Computed values

MgZn₂O₃ (I-4m2, #119), +2.4% (001) biaxial strain, out-of-plane dimension fixed by HSE06 hybrid DFT -> calculated minimum direct energy gap 3.026 eV [experiment: MgZn2O3 (alloy, P63mc): band gap = 3.99 eV (film, optical transmission)]
B1 sodium iodide by WC -> calculated minimum direct energy gap 3.619 eV [experiment: band gap = 5.8 eV]
CO2 (Fd-3m) by GW (G₀W₀@LDA) -> calculated minimum direct energy gap 6.747 eV
cubic perovskite cesium lead bromide, P = 1 GPa by GW (G₀W₀@PBE) -> calculated minimum direct energy gap 2.505 eV